DFT-PBEsol run on TaMoN₂ [Imm2, #44] (remark: doubtful: it includes the strain energy of another functional's geometry) finished: E_f = -0.96 eV per atom
DFT-PBE run on YPdGe [F-43m, #216] finished: wavenumber of the lowest-lying optical phonon at the Brillouin zone centre (negative if imaginary) = 113.0 cm-1
DFT-PBE run on Co4Mn3Al [Im-3m] finished: magnetic moment = 1.50 μ_B/atom
LDA (VWN) run on GdRuNiSi₂ [I-4m2, #119], uniaxially strained by +1.5% along [001] finished: average DOS within approximately ±0.2 eV of the Fermi level = 0.518 states/eV per atom, near-EF spin polarization = -1.84 %, largest local magnetic moment (spin contribution) = 6.943 μB
PBEsol+SOC run on HfTaSe₄, sheet finished: vacuum work function = 4.91 eV
DFT-PBEsol run on ordered Sr₀.₅Ca₀.₅RuO₃ [Imm2, #44] finished: E_f = -1.91 eV per atom
DFT-PBE run on Ni [Fm-3m] finished: elastic constant C12 = 157.3 GPa, elastic constant C44 = 130.5 GPa, largest local magnetic moment (spin contribution) = 0.667 μB, polycrystalline Poisson's ratio ν (Hill average) = 0.292, longitudinal sound velocity vl (polycrystalline) = 6.006 km/s, transverse acoustic velocity vT in polycrystalline form = 3.255 km/s; vs observed: C12 = 147.3 GPa (single crystal, 293 K, adiabatic), C44 = 124.7 GPa (single crystal, 293 K, adiabatic), ordered moment = 0.6 μB (for Ni, reduced to saturation at 0 K), Poisson's ratio = 0.3 (fcc, 298 K), longitudinal speed of sound = 5.63 km/s (293 K, isotropic solid), transverse speed of sound = 2.96 km/s (293 K, isotropic solid)
PET-OMat-S (machine-learned potential) run on YCo4B [P6/mmm] finished: mean atomic volume = 12.3 Å³/atom; vs observed: volume = 12.54 Å³/atom (diffraction)
LAK run on C15 CaAl₂, 2 GPa finished: mean atomic volume = 20.6 Å³/atom; vs observed: CaAl2 (Fd-3m) at ambient pressure: volume = 21.49 Å³/atom (diffraction)
DFT-r2SCAN run on CaO, 4 GPa finished: calculated smallest direct gap = 4.545 eV; vs observed: CaO (NaCl structure, Fm-3m) at ambient pressure: smallest direct gap = 6.88 eV (2 K, at X)
DFT-PBE run on ScAlIn₂O₆ [R3, #146], uniaxially strained by -3% along [0001] finished: mean atomic volume = 11.5 Å³/atom
DFT-PBEsol run on ordered MoTiSi₁.₅Ge₀.₅ [Pm, #6], +1% biaxial strain parallel to (001), zero out-of-plane strain finished: average DOS within approximately ±0.2 eV of the Fermi level = 0.515 states/eV per atom, total energy per atom referenced to zero strain = 2.891 meV per atom, average in-plane normal stress (+ tensile, − compressive) = 3.122 GPa
HSE06@PBE run on CdZnC4N4S4 [I-4] finished: calculated electronic band gap = 4.78 eV
PET-OMAD-S (machine-learned potential) run on SrAl₂HfO₆ [R32, #155], 12 GPa finished: mean atomic volume = 9.6 Å³/atom
DFT (LDA) run on KBaTi₂O₆ [P4/mmm, #123], biaxially strained by +2.4% in the (001) plane finished: mean atomic volume = 12.4 Å³/atom
DFT-PBE run on ZnSiSe3 [R3c], on the lattice of ZnSiS3 finished: incompressibility = 149 GPa
DFT-PBEsol run on SiC [P6₃mc, #186], biaxially strained by -0.5% in the (0001) plane finished: total energy per atom referenced to zero strain = 1.002 meV per atom, average in-plane normal stress (+ tensile, − compressive) = -3.047 GPa
PET-OMAD-S (machine-learned potential) run on MgCd2 [Fd-3m] finished: wavenumber of the lowest-lying optical phonon at the Brillouin zone centre (negative if imaginary) = -34.57 cm-1
DFT-PBEsol run on NaBiTiSnO₆ [R3, #146], uniaxially strained by -2% along [11-20] finished: calculated electronic band gap = 2.30 eV
PET-OMat-S (machine-learned potential) run on VW₂CN₂ [P3m1, #156] finished: arithmetic mean of the Voigt and Reuss shear moduli = 201.2 GPa, Hill-averaged Young's modulus = 504.5 GPa, elastic constant C11 = 623.6 GPa, elastic constant C12 = 193.7 GPa, elastic constant C13 = 176.0 GPa, elastic constant C33 = 741.0 GPa
DFT-PBE run on HfSnSSe3, sheet, +1.5% biaxial strain in its plane (remark: doubtful) finished: E_vac − E_CBM = 5.77 eV
vdW-DF run on ZnSnO₂ [P4mm, #99] finished: CBM effective mass = 0.39 m0
DFT-r2SCAN run on GeHfO₄ [P-6m2, #187] finished: E_f = -2.57 eV per atom
DFT-PBEsol run on BeZnS₂ [R3m, #160], biaxially strained by +3% in the (0001) plane finished: mean atomic volume = 17.4 Å³/atom
HSEsol run on zincblende CdS, applied [001]–[110] shear of +4.5% finished: calculated smallest direct gap = 1.938 eV; vs observed: unstrained CdS (sphalerite, F-43m): band gap = 2.42 eV (298 K)
DFT (LDA) run on ordered Hf₀.₅Ti₀.₅C [P4/mmm, #123] finished: incompressibility = 269 GPa
DFT-PBE run on Sc₂AlN₃ [P-3m1, #164], uniaxially strained by +1.2% along [0001] finished: lattice parameter a = 3.100 angstrom, unit-cell edge length c = 7.644 angstrom, volumetric mass density = 4.149 g/cc, mean nearest-neighbour (NN) spacing = 2.180 angstrom, shortest Al–neighbor distance in the first coordination shell = 2.125 angstrom, maximum first-shell Al–neighbour separation r_max = 2.125 angstrom
LAK run on PbSe, sheet, +1.2% in-plane biaxial strain finished: ionization potential (IP) = 4.65 eV
PBE+U run on NiZnSiO₄ [Pnma, #62] finished: magnetic moment = 0.00 μ_B/atom
DFT (LDA) run on Ti₄TaNb₂Al₉ [Pmmm, #47], biaxially strained by +1% in the (010) plane finished: average DOS within approximately ±0.4 eV of the Fermi level = 0.628 states/eV per atom, total energy per atom referenced to zero strain = 2.565 meV per atom, average in-plane normal stress (+ tensile, − compressive) = 2.793 GPa
DFT-PBE run on ordered Cd₀.₂₅Zn₀.₇₅Se [Pmm2, #25] finished: lattice parameter a = 4.124 angstrom, lattice parameter b = 8.286 angstrom, unit-cell edge length c = 5.861 angstrom, volumetric mass density = 5.177 g/cc, mean nearest-neighbour (NN) spacing = 2.509 angstrom, shortest Zn–neighbor distance in the first coordination shell = 2.480 angstrom
DFT-PBE run on ζ′-Au₅Sn finished: average DOS within approximately ±0.2 eV of the Fermi level = 0.284 states/eV per atom